First-principles data

compound; space group; system; theory; volume [A^3/atom]; measured
rhombohedral Ta₂W₃Ti₂; R3̄m, no. 166; -; EAM (force field); 16.9; -
Pd2Ni; I4/mmm; +1% uniaxial strain along [001]; DFT-HSE06; 14.0; -
rhombohedral BiTeF; R3̄m, no. 166; -; DFT-r2SCAN; 26.5; -
trigonal AcF₂I; P3̄m1, no. 164; -2.4% uniaxial strain along [1-100]; MACE-MPA-0+D3(BJ) (machine-learned potential); 23.1; -
Ta3Cu2; I4/mmm; -; DFT (LDA); 14.9; -
orthorhombic VPd₂; Cmcm, no. 63; -; MACE-MPA-0 (machine-learned potential); 14.7; VPd2 (Immm): volume = 14.18 Å³/atom (diffraction)
Na2SrPbI6; R3; -; PET-OMat-S (machine-learned potential); 43.3; -
tetragonal NbCd₂Ag; P4/mmm, no. 123; -; DFT-PBEsol; 18.1; -
trigonal In₂GaAl₃P₆; P31m, no. 157; -; SevenNet-l3i5 (machine-learned potential); 22.6; -
monoclinic Hf₂NbVN₂; Pm, no. 6; -; DFT-PBEsol; 13.3; -
hexagonal CaZnSi; P6₃/mmc, no. 194; -; DFT-PBEsol; 20.4; -
hexagonal hafnium ditelluride (HfTe₂); P6₃mc, no. 186; -1% biaxial strain in the (0001) plane; rev-vdW-DF2; 30.0; -